Simulation summary

crystal; symmetry; case; functional; result; measured
FeRh15O24; R3; gap: HSE06, wavelength: 365, period: 100, width: 30, height: 150; r2SCAN+U with the gap of HSE06, with independent particles; "film RI at 365 nm 4.13; film extinction coefficient at 365 nm 1.81"; -
CuRbTeS₃; P2₁3; -; r2SCAN+rVV10; calculated direct gap Eg^dir 2.03 eV; CuRbTeS3 (P21/c): band gap = 1.95 eV
AlSnAsO6; P312; (11-20) surface; r2SCAN; valence band maximum below the vacuum level 8.1 eV; -
GeO₂; Pmn2₁; -; HSE06; magnetic moment 0.0 Bohr magnetons per atom; -
Cu₈Li₂B₁₉C₂₂N₁₉I₁₀; P1; -; r2SCAN+rVV10; "volumetric mass density 3.76 g/cc; energy relative to the most stable decomposition products 44 meV/atom; cohesion energy 6.12 eV/atom"; -
V₂GaMnO₈; P1̄; -; HSE06, on the structure from r2SCAN+U, of the electrons alone, at long wavelengths; "real part of the refractive index 2.189; birefringence magnitude 0.234"; -
Tc₂ScSiC; Cmcm; (1 3 0) surface plane; r2SCAN; surface energy per unit area 2.3 J m-2; -
Cs4MgBi2; Pbca; -; r2SCAN; "G 4 GPa; modulus of elasticity 10 GPa"; -
PtS2; P63mc; -; G0W0 from r2SCAN, with spin-orbit coupling where it matters, at 300 K; electron DOS effective mass (G0W0) 1.28 m₀; -
BaAg3Se3; Cmcm; -; r2SCAN+rVV10; heat of formation -0.7 eV/atom; -
Nb₂NaO₄F₂; P3₂21; -; r2SCAN; "volumetric mass density 4.22 g/cc; cohesion energy 5.94 eV/atom; density of states at the Fermi energy 0.283 per eV per atom"; -
LaB; Cmcm; spin-orbit: if heavy; anisotropic Eliashberg theory in r2SCAN; r2SCAN superconducting critical temperature from the anisotropic Eliashberg equations with any spin–orbit coupling (SOC) correction applied 2.3 K; -
ScYLi₂Se₂S₂; R3̄m; -; r2SCAN; average volume per atom 21 Å³/atom; -
Al3AsSe2S; Cm; -; r2SCAN+rVV10; compression modulus 45 GPa; -
SnCdAg₂Se₄; Pc; -; Boltzmann equation in r2SCAN; "ratio of coherence conductivity κc to total lattice thermal conductivity κL at 300 K (BTE with the r2SCAN functional) 21.76 %; ratio of maximum to minimum directional lattice thermal conductivity at 300 K from the Boltzmann transport equation with the r2SCAN functional 1.15; κ_lat along the lowest-conductivity axis (T = 300 K, BTE, r²SCAN) 0.52 W m⁻¹ K⁻¹; average phonon broadening relative to mode frequency at 300 K from the BTE with the r2SCAN functional 6.59 %; BTE-calculated mean phonon thermal conductivity κph at 300 K using the r²SCAN functional 0.55 W m⁻¹ K⁻¹"; -
ordered Mg₀.₅Hg₀.₅Te; I4̄2d; -; an optimally tuned hybrid (PBE-based, with a spin-orbit correction); offset of the lowest direct gap above the band gap, calculated with the optimally tuned hybrid 0.00 eV; -
Ga₄IrCo₃; Im3̄m; -; PBEsol; compression modulus 209 GPa; -
Sc₆SeS₄; C2/m; -; r2SCAN; heat of formation -1.9 eV/atom; -
Au₃Sc₃Sb₄; I4̄3d; temperature: 600, bands: hse06, carriers: holes, doping: 19; strained cells' stresses (r2SCAN+rVV10); longitudinal modulus used as AMSET input 146 GPa; -
ordered BeTe₀.₂₅Se₀.₇₅; P4̄3m; -; r2SCAN+rVV10; magnetic moment 0.0 Bohr magnetons per atom; -
FeP4; C2221; -; r2SCAN; average volume per atom 14 Å³/atom; volume = 14.13 Å³/atom (diffraction)
PdB₅P₇O₂₆; P2; temperature: 300; HSE06; "κL along the highest-κL direction (BTE, HSE06, 300 K) 16.30 W m⁻¹ K⁻¹; mean phonon thermal conductivity κph at 300 K for isotopically pure material (Boltzmann transport, HSE06) 12.03 W m⁻¹ K⁻¹; 4ph share of the total scattering rate of heat-carrying phonons at 300 K (HSE06 phonon BTE) 14.6 %; Λ50 at 300 K (phonon BTE, HSE06) 23.9 nm; lattice thermal conductivity along the a axis at 300 K from the Boltzmann transport equation with HSE06 16.30 W m⁻¹ K⁻¹; κL along b at 300 K (BTE, HSE06) 4.40 W m⁻¹ K⁻¹"; -
K8LiTe; P3m1; -; phonons alone in r2SCAN, at 300 K; electron MFP at 300 K from r²SCAN 39.2 nm; -
2H-Ge₀.₅Si₀.₅; -; -; r2SCAN+rVV10; "volumetric mass density 3.95 g/cc; energy relative to the most stable decomposition products 27 meV/atom; cohesion energy 4.41 eV/atom"; -
Ag2PdO3; R32; temperature: 900, bands: hse06; Boltzmann transport at a constant relaxation time (r2SCAN's bands fitted to HSE06's, with spin-orbit coupling); undoped Seebeck coefficient at 900 K -358 μV K⁻¹; -
Hf₂Ba₂Si₃O₁₂; P2₁3; -; HSE06; "calculated direct gap Eg^dir 6.24 eV; calculated fundamental gap including spin–orbit effects 6.23 eV"; -
PdMgF₆; P312; -; r2SCAN; "volumetric mass density 4.43 g/cc; energy relative to the most stable decomposition products 14 meV/atom; cohesion energy 3.71 eV/atom"; PdMgF6 (LiSbF6 type, R-3): density = 4.21 g/cm³ (X-ray)
Y3AlH; Pm-3m; -; r2SCAN; "volumetric mass density 4.44 g/cc; energy relative to the most stable decomposition products 121 meV/atom; cohesion energy 3.98 eV/atom; density of states at the Fermi energy 0.56 per eV per atom"; -
GaSO₃Cl₂F; P1; -; the Bethe-Salpeter equation for an X-ray absorption spectrum (on r2SCAN's bands); BSE absorption cross-section at the first F K-edge peak 3.35 Mb; -
Y2Ge2O7; C2/m; -; r2SCAN; calculated direct gap Eg^dir 4.77 eV; -
NaHoF4; P4/nbm; -; r2SCAN0; average volume per atom 13 Å³/atom; -
Pt₂SrO₄; P4₂/mmc; -; r2SCAN; compression modulus 65 GPa; -